1. tetragonal BaCu3In (I4mm), on the lattice of BaAg3In: vdW-DF3-opt2 density of states within about 0.2 eV of the Fermi level 0.478 states/eV per atom
2. PbCl4 (C2/c): rVV10 volume 29.1 Å³ per atom [expt.: volume 30.40 Å³/atom (150 K, diffraction)]
3. NiAs-type PtSn, +1.5% biaxial strain in the (0001) plane: HSE06 hybrid DFT lowest optical phonon at the zone centre (negative if imaginary) 68.80 cm⁻¹
4. orthorhombic Au2Si (Cmcm): r2SCAN meta-GGA energy of formation 0.07 eV per atom
5. NiAs-type chromium(II) telluride: MACE-MPA-0 (machine-learned potential) (remark: without LO-TO splitting) top optical phonon 191 cm⁻¹
6. tetragonal AlTlSb2 (I-42d): HSE03 computed band gap 0.20 eV
7. cubic SrLa2Se4 (Fd-3m): r2SCAN meta-GGA hole mass (harmonic mean over directions) 1.070 m_e
8. tetragonal YRu2Sb2 (I4/mmm): DFT (PBEsol) (remark: without LO-TO splitting) top optical phonon 265 cm⁻¹